Computed values

Crystal & Space group & System & Theory & Remark & Result & lab value \\
\hline
NiO₄W & P2/c, No. 13 & - & DFT-r2SCAN & - & formation energy per atom -2.0 eV atom⁻¹ & formation enthalpy -1128.4 kJ/mol (298 K) \\
In4(P2S6)3 & P21/c & on the r2SCAN+rVV10 structure & r2SCANh & - & calculated band-gap energy 2.6 eV & - \\
Cu₂S₃Sn & Cc, No. 9 & - & optB86b-vdW & - & a 6.661 Å; unit cell dimension b 11.533 Å; c-axis length 6.691 Å; lattice parameter β 109.68 deg & a = 6.66, b = 11.54, c = 6.66 Å (powder, XRD, on the paper's own axes) \\
Hg₃S₄Tl₂ & C2/c, No. 15 & - & revPBE+D3 & - & V/N 25 Å3/atom & volume 25.07 Å³/atom (293 K, diffraction) \\
chalcopyrite CuAlS2 & I-42d & - & DFT-HSE06 & - & calculated band-gap energy 3.1 eV & band gap 3.49 eV (chalcopyrite, direct) \\
hcp Er & - & - & rVV10 & - & aggregate shear modulus 29.9 GPa; polycrystalline Young's modulus E 74.0 GPa; orientation-averaged Poisson's ratio 0.239; second-order elastic constant C11 87.0 GPa; second-order elastic constant C12 27.9 GPa; second-order elastic constant C13 25.6 GPa & shear modulus 28.3 GPa (hcp, 300 K), Young's modulus 73.4 GPa (hcp), Poisson's ratio 0.237 (hcp), C11 83.88 GPa (hcp, 300 K, adiabatic), C12 30.5 GPa (hcp, single crystal, 298 K), C13 22.7 GPa (hcp, single crystal, 298 K, adiabatic) \\
Cr₃Si & Pm3̄n, No. 223 & - & r2SCAN+rVV10 & - & aggregate shear modulus 166 GPa; polycrystalline Young's modulus E 371 GPa; orientation-averaged Poisson's ratio 0.116; second-order elastic constant C11 410 GPa; second-order elastic constant C12 36.4 GPa; second-order elastic constant C13 36.4 GPa & shear modulus 137 GPa, Young's modulus 350 GPa, Poisson's ratio 0.286, C11 416 GPa, C12 98.7 GPa \\
columbite-type CaNb₂O₆ & - & - & vdW-DF2 & - & V/N 13 Å3/atom & volume 12.41 Å³/atom (diffraction) \\
O₇P₂Si & Pa3̄, No. 205 & - & AM05 & - & V/N 11 Å3/atom & O7P2Si (P21/c): volume 11.01 Å³/atom (diffraction) \\
rutile-type F₂Ni & - & - & DFT-HSE06 & - & a 4.678 Å; c-axis length 3.083 Å & a = 4.65, c = 3.083 Å (rutile) \\
AuCl₄Rb & C2/c, No. 15 & - & r2SCANh & - & calculated direct band gap 3.04 eV & - \\
Bi₃CsSe₅ & Pnma, No. 62 & - & B3LYP & - & V/N 36 Å3/atom & volume 32.86 Å³/atom (293 K, diffraction) \\
rutile GeO₂ & P4₂/mnm, No. 136 & - & vdW-DF-cx & - & V/N 9 Å3/atom & volume 9.26 Å³/atom (diffraction) \\
Fe3Al2Si3O12 & Ia-3d & - & revPBE+D3 & D3 may have made this false & formation energy per atom -2.2 eV atom⁻¹ & formation enthalpy -5267 kJ/mol (almandine, 298 K) \\
alpha-AsMn & - & - & DFT-PBEsol & - & formation energy per atom -0.2 eV atom⁻¹ & formation enthalpy -56.9 kJ/mol (298.15 K) \\
BeTe & F4̄3m, No. 216 & - & vdW-DF-cx & - & incompressibility 58 GPa & bulk modulus 66.8 GPa (zinc blende (B3), powder, 300 K) \\
cubic B₆Si & - & - & vdW-DF2 & - & aggregate shear modulus 38.1 GPa; polycrystalline Young's modulus E 105 GPa; orientation-averaged Poisson's ratio 0.375; second-order elastic constant C11 378 GPa; second-order elastic constant C12 20.2 GPa; second-order elastic constant C13 20.2 GPa & B6Si (orthorhombic, Pnnm): Young's modulus 330 GPa \\
Ba2NiWO6 & Fm-3m & - & r2SCAN+D3 & - & sound velocity, longitudinal 5.71 km s⁻¹; shear-wave speed 3.18 km s⁻¹; Debye temperature θ_D 447 K & - \\
alpha-Na₃S₄Sb & - & - & RPBE & - & a 7.406 Å; c-axis length 7.610 Å & a = 7.16, c = 7.291 Å (tetragonal, powder, structural analysis from earlier work) \\
Ba₃Ho₂P₄S₁₆ & Pbcn, No. 60 & geometry: r2SCAN & HISS & 4f levels left out & calculated direct band gap 3.88 eV & - \\
chalcopyrite GaLiTe₂ & - & - & DFT-r2SCAN & - & calculated band-gap energy 2.1 eV & band gap 2.41 eV \\
B₂Nd₃Ni₁₃ & P6/mmm, No. 191 & - & vdW-DF3-opt2 & - & sound velocity, longitudinal 5.44 km s⁻¹; shear-wave speed 2.90 km s⁻¹; Debye temperature θ_D 409 K & Debye temperature 285.9 K (from data over 0.3-300 K) \\
CoO₃Ti & R3̄, No. 148 & - & revPBE+D3 & D3 may have made this false; of the electrons alone, at long wavelengths & refractive index (RI) 3.47; birefringence 0.843 & - \\
perovskite O₃ScSm & - & geometry: r2SCAN & an optimally tuned hybrid & 4f levels left out & calculated band-gap energy 6.9 eV & O3ScSm (Pnma): band gap 5.55 eV (film, ellipsometry) \\